Computed values

With r²SCAN, we obtain for Co3Sn5Si (C2/m) (remark: the magnetic order is undecided) a magnetization M of 0.17 Bohr magnetons per atom.
With r2SCAN+rVV10, we obtain for BaLaCuTe3 (Pnma) a ρ of 5.98 g/cc, a ΔE vs. competing phases of -3 meV per atom and a crystal binding energy relative to isolated atoms of 4.52 eV atom⁻¹.
With r²SCAN, we obtain for double perovskite Ba2MnMoO6 (Fm-3m) a shear modulus G of 67 GPa and a Young's modulus (Y) of 173 GPa.
Calculations on Ge8Te7S (R3m) with a search for surface states (r2SCAN+rVV10) (remark: may differ on a face or cut of like energy; a narrow gap among heavy atoms, without spin-orbit coupling) yield a calculated extent of unoccupied surface states into the band gap of 0.00 eV, a calculated extent of occupied surface states into the band gap of 0.00 eV and a calculated total in-gap energy width of surface states of 0.00 eV.
Calculations on Sr7Mg16NiP16 (Cm) with r2SCANh yield a calculated band gap of 1.19 eV.
With r2SCAN+rVV10, we obtain for MgGa2SnAs4 (I-4) a ρ of 4.88 g/cc, a ΔE vs. competing phases of 20 meV per atom and a crystal binding energy relative to isolated atoms of 3.35 eV atom⁻¹.
With vdW-DF-cx, we obtain for PbNdO (P4/nmm) a ρ of 9.06 g/cc, a ΔE vs. competing phases of -11 meV per atom and a N(EF) of 0.22 per eV per atom.
With r2SCAN+U, at the ground state's structure, we obtain for Na3GdI2Br4 (P21/c) a predicted Ce³⁺ 5d level position below the host CBM of 0.72 eV.
With r²SCAN, we obtain for the (001) Ag16Zn8ZrSi7Se32 surface (I-4) a specific surface energy of 0.40 J/m^2.
Calculations on SrBi2O6 (P-31m) with derived from a search for surface states (r2SCAN) (remark: may differ on a face or cut of like energy) yield a surface band gap as a percentage of the bulk gap at the semi-local level of 92 %.
With r²SCAN, we obtain for the (011) facet of karrooite (MgTi2O5) a specific surface energy of 1.05 J/m^2.
Calculations on InSbBr6 (C2) with r2SCAN+rVV10 yield a magnetization M of 0.00 Bohr magnetons per atom.
Calculations on La4Te2Cl3 (P-3m1) with r2SCAN+rVV10 yield a V/N of 30.3 Å³ per atom.
Calculations on C_i in ZrTiN2 (R-3m) with r²SCAN yield a binding energy (BE) of one additional C atom of -4.03 eV, a relaxation volume of one C interstitial of 11.7 Å^3 and a change in the cell's net magnetic moment due to a single carbon interstitial of 0.00 μ_B.
With r²SCAN, we obtain for S_i in MoZn7 (Fm-3m) a relaxation volume of one S interstitial of 23.3 Å^3 and a change in the cell's net magnetic moment due to a single sulfur interstitial of 0.00 μ_B.
With RPBE, we obtain for Pt5HgP (P4/mmm) a RPBE-calculated oxygen adsorption energy ΔE_O* of 0.18 eV.
With r2SCAN+U, we obtain for 2H-SrNiO3 a V/N of 11.9 Å³ per atom.
With HSE06+D3, we obtain for Ag2CdSnTe4 (I-42m) a calculated minimum direct band gap of 0.70 eV, a calculated Eg^SOC of 0.46 eV, a ρ of 6.18 g/cc and a ΔE vs. competing phases of 51 meV per atom.
With the study of adsorption in HSE06 (starting from r2SCAN's structures), we obtain for the (102) Ga2SiS surface (I-42d) (slab: large) a HSE06 adsorption energy of H of -0.20 eV.
With HSE06, we obtain for CaZn2P2 (P-3m1) a V/N of 19.3 Å³ per atom. Experimentally, it has a volume of 19.31 Å³/atom (diffraction).
With r²SCAN, we obtain for the (010) LiIrO3 surface (Pmma) a vacuum work function of 5.16 eV.
With r²SCAN, we obtain for trigonal BaSi2 (P-3m1) a V/N of 25.5 Å³ per atom. When it is measured, the volume is 25.20 Å³/atom (diffraction).
Calculations on NbSbO5 (C2/c) with r²SCAN yield a bulk elastic modulus of 203 GPa.
With r²SCAN, we obtain for HfBe5 (P6/mmm) a heat of formation of -0.25 eV atom⁻¹.
With r²SCAN, we obtain for an isolated Nb impurity in Fe3Co7 (C2/m) a solution enthalpy ΔH_sol of niobium of 0.58 eV, a niobium solution energy E_sol at saturation of 0.84 eV and a ΔV_rel(Nb) of 6.6 Å^3.
With RPBE, we obtain for the (11-20) Li7Mg6 surface (R-3m) a RPBE-calculated hydrogen adsorption energy ΔE_H* of -0.52 eV.
Calculations on MnV2O5 (Cmcm) with r2SCAN+U+rVV10 yield a largest atom-resolved magnetic moment of 3.92 μ_B, a magnetic polarization J of 0.00 T and an E(lowest non-FM order) − E(FM) of -13 meV per magnetic atom.
With r²SCAN, we obtain for pyrochlore In2Ru2O7 a shear modulus G of 91 GPa and a Young's modulus (Y) of 239 GPa.
With revTPSS, we obtain for Nb2WMo (Immm) a V/N of 16.4 Å³ per atom.
With DD-RSH-CAM, we obtain for BeCdSi2P4 (I-4) a calculated Eg (DD-RSH-CAM) of 2.07 eV.
With r2SCAN, of the electrons alone, at long wavelengths, we obtain for pseudowollastonite-type SrGeO3 a Δn of 0.071 and a refr. index of 1.697.
Calculations on Y2Si2O7 (Fd-3m) with r²SCAN yield a magnetization M of 0.00 Bohr magnetons per atom.